Simulation summary

Q: What does r²SCAN+rVV10 give for SrPtCd (Pnma, #62)?
A: The mean atomic volume is 23.8 Å³ per atom.
When SrPtCd (Pnma) is measured, the volume is 24.41 Å³/atom (298 K, diffraction).

Task: estimate the r²SCAN+rVV10 result for the Cu3AlSe4(111) surface (I-42m, #121).
Answer: γ_surf 0.67 J m⁻²

Task: estimate the r²SCAN+rVV10 result for the Bi3InSn2Se8(201) surface (C2/m, #12) (remark: may be polar).
Answer: γ_surf 0.44 J m⁻²

Q: What does HSE06 give for MgSn(BO3)2 (R-3, #148)?
A: The theoretical direct gap Eg^dir is 5.93 eV.

Q: What does r2SCAN give for YFe2B2 (I4/mmm, #139)?
A: The mean atomic volume is 11.9 Å³ per atom.

Q: What does r2SCAN give for Rb3PbF6 (P21/c, #14) (remark: the magnetic order is undecided)?
A: The total magnetic moment per atom is 0.00 μB per atom.

Task: estimate the the study of doping limits (r²SCAN, against HSE06's band edges) result for CsPrZnTe3 (Cmcm).
Answer: n-type pinning energy below the CBM 0.29 eV and lowest Fermi level attainable by p-type doping, referenced to the VBM -0.31 eV

Task: estimate the r2SCAN result for the Ca2SnGe2(201) surface (P4/mbm, #127).
Answer: E_vac − EF 3.60 eV

Task: estimate the r2SCAN result for Ba2CuS3 (Immm).
Answer: mean atomic volume 26.9 Å³ per atom

Task: estimate the r2SCAN result for the (001) surface of Y2Pd5Ga5 (Pmmm).
Answer: γ_surf 1.17 J m⁻²

Q: What does r2SCAN give for pyrochlore La2Hf2O7 (Fd-3m, #227)?
A: The bulk elastic modulus is 176 GPa.

Q: What does r2SCAN give for V16CuGa7C8 (P-6m2, #187) (spin-unpolarized)?
A: The mean atomic volume is 11.7 Å³ per atom.

Task: estimate the the study of a defect (r²SCAN+rVV10, along one configuration coordinate) result for P on S's site in Cd5Se4S (P3m1).
Answer: full width at half-maximum (FWHM) of the defect-related PL band at 300 K 0.26 eV and HR factor of the defect 10.2

Task: estimate the r2SCAN result for Zn35MoO36 (Cm, #8).
Answer: crystallographic density Dx 5.73 g/cm3 and cohesive energy per atom 3.81 eV atom⁻¹

Task: estimate the r²SCAN+rVV10 result for the Sc2TeS2(010) surface (Immm, #71).
Answer: γ_surf 0.55 J m⁻²

Task: estimate the r2SCAN result for Mn3FeSi4 (R3).
Answer: formation energy from the elements -0.32 eV atom⁻¹

Q: What does r²SCAN+rVV10 give for V3Ga2N (P4132, #213)?
A: The total magnetic moment per atom is 0.00 μB per atom.

Q: What does r²SCAN+U ΔSCF, scaled to measurement give for BaMg(BO3)F (P-6, #174)?
A: The estimated position of the lowest-energy 4f–5d absorption of trivalent cerium is 4.56 eV.

Task: estimate the HSE06 with spin-orbit coupling where it matters, over all directions result for Ba8In8O19 (Cm, #8).
Answer: electron effective mass 0.53 m_0

Q: What does r2SCAN give for Y4TiN5 (Immm)?
A: The bulk elastic modulus is 184 GPa.

Task: estimate the r²SCAN+U (on a learned potential's structures, which DFT didn't relax again where its forces were small, with any size correction from that potential's own relaxations) result for orthorhombic LuFeO3 (remark: here with no correction for the supercell's size).
Answer: oxygen vacancy migration energy for three-dimensional diffusion 0.76 eV

Task: estimate the r2SCAN result for AgGaSnSe4 (I-4, #82).
Answer: total magnetic moment per atom 0.00 μB per atom

Task: estimate the r²SCAN+rVV10 result for neutral V(Ge) in Zn2GeTe4 (I-4, #82).
Answer: total magnetic moment change ΔM upon vacancy formation 0.00 Bohr magnetons

Task: estimate the r2SCAN result for the Fe4Ni5(310) surface (P4/mmm, #123).
Answer: γ_surf 2.72 J m⁻²

Q: What does the study of adsorption in HSE06+D4 (starting from r²SCAN's structures) give for the Hf4BN2(001) surface (C2/m, #12)?
A: The adsorption energy of hydrogen from HSE06 with the D4 dispersion correction is -1.59 eV.

Task: estimate the r²SCAN+rVV10 result for the BaAs3(100) surface (C2/m, #12).
Answer: γ_surf 0.62 J m⁻²

Task: estimate the the study of adsorption in HSE06 (starting from r²SCAN's structures) result for the Ca2Pt8Si(0001) surface (P-6m2, #187).
Answer: ΔE_H* (HSE06) -0.643 eV

Q: What does r²SCAN+rVV10 give for CdGaAl3Sb4Se (R3m, #160)?
A: The mean atomic volume is 28.9 Å³ per atom.

Q: What does r²SCAN+U give for Cr4Sn3Sb(PO4)8 (Cm) (remark: the magnetic order is undecided)?
A: The total magnetic moment per atom is 0.31 μB per atom.

Q: What does r²SCAN+rVV10 give for the Ba5In2O2(111) surface (C2/m, #12)?
A: The γ_surf is 0.48 J m⁻².

Q: What does r2SCAN give for Hf4Mn2In5 (P2/m, #10)?
A: The crystallographic density Dx is 10.24 g/cm3, the energy relative to the most stable decomposition products is 30 meV atom⁻¹, the cohesive energy per atom is 4.20 eV atom⁻¹ and the total DOS at the Fermi energy is 0.48 per eV per atom.

Q: What does r²SCAN+rVV10 give for the (0001) surface of TlErTe2 (R-3m) (remark: may be polar)?
A: The γ_surf is 0.72 J m⁻².